Simulation summary

* C4H8N10O8 (space group P-1): SOGGA (remark: doubtful) CBM effective mass 4.68 mₑ
* PdSiS (space group Pca21): PET-MAD-S 1.6 (machine-learned potential) formation energy -0.54 eV/atom
* ZnCd6MgS8 (space group P-42m), at 2 GPa: HSE calculated bandgap 2.61 eV
* Ru2NiAl (space group Fm-3m): PET-OMat-S (machine-learned potential) bulk modulus 209 GPa
* infinite-layer NiYO2 (space group P4/mmm): HSEsol (remark: doubtful) largest on-site spin moment 0.912 Bohr magnetons
* Lu2Cu2SrPbS6 (space group Amm2): HSE calculated minimum direct band gap 2.696 eV
* IrSr3O6 (space group Fm-3m): r²SCAN magnetization M 0.30 Bohr magnetons per atom
* hcp Ru (space group P63/mmc): OFR2 atomic volume 13.4 Å³/atom [lab value: volume 13.55 Å³/atom (diffraction)]
* ZnCoMn2C (space group P4/mmm): LDA (remark: doubtful) atomic volume 10.2 Å³/atom
* FeTiN (space group P4/nmm), 90° magnetic spiral: GGA-PBEsol avg. NN distance rNN 1.976 Å
* Sr2SiGeH12 (space group R-3m), under biaxial strain of +1.2% in the (0001) plane: HSE (0001) out-of-plane strain -0.244 %
* Zr2Hf2Se7Te (space group Cm), at 6 GPa: rVV10 DOS near EF (about ±0.4 eV) 0.203 states/eV per atom
* Zr5Si4 (space group R-3m): MACE-MPA-0 (machine-learned potential) formation energy -0.59 eV/atom [lab value: Zr5Si4 (P41212): formation enthalpy -195.3 kcal/mol (298 K)]
* Cr7V (space group I4/mmm), at 6 GPa: TM DOS near EF (about ±0.2 eV) 0.572 states/eV per atom
* Sc4AlN5 (space group R-3m): r²SCAN+rVV10 calculated minimum direct band gap 1.702 eV
* Li5ZrSc4 (space group P4/mmm): PET-OMAD-S (machine-learned potential) lowest zone-centre optic mode frequency (negative when imaginary) 57.96 cm-1
* W6TeS3 (space group Amm2): GFN1-xTB (tight binding) DOS near EF (about ±0.2 eV) 0.604 states/eV per atom
* ZrRhAgSn (space group F-43m): GGA-PBEsol formation energy -0.48 eV/atom
* ScGeSbSe4 (space group R3m): r²SCAN+rVV10 formation energy -0.82 eV/atom
* GaNi9Sc2 (space group P4/mmm), under biaxial strain of +1.2% in the (001) plane: HSE (remark: doubtful: the cell isn't fully relaxed) DOS near EF (about ±0.4 eV) 0.301 states/eV per atom, spin polarisation in the vicinity of the Fermi level -32.95 %, largest on-site spin moment 0.658 Bohr magnetons, total energy per atom referenced to zero strain 4.474 meV atom⁻¹, mean in-plane stress σ∥ (positive = tensile) 2.167 GPa
* AgGdMg2 (space group I4/mmm): r²SCAN DOS near EF (about ±0.4 eV) 0.448 states/eV per atom, Voigt–Reuss–Hill shear modulus 20.13 GPa, E_Hill 53.22 GPa, largest on-site spin moment 7.467 Bohr magnetons, Poisson's ratio (Hill) 0.322, polycrystalline longitudinal sound velocity 3.600 km/s
* Al3Pd2RhY2La (space group Amm2), +3% uniaxial deformation along [001]: OFR2 DOS near EF (about ±0.2 eV) 0.690 states/eV per atom
* NiCoFeV (space group Pmmm), at the lattice parameters of VFeCoAg: PBEsol+DMFT highest long-lived on-site d-electron moment in the paramagnetic (PM) phase 1.214 Bohr magnetons, largest instantaneous d-shell magnetic moment 2.134 Bohr magnetons, quasiparticle mass renormalisation 2.276
* B2 nickel monoaluminide (space group Pm-3m): HSE DOS near EF (about ±0.2 eV) 0.299 states/eV per atom, average Fermi velocity 10.10 10⁵ m/s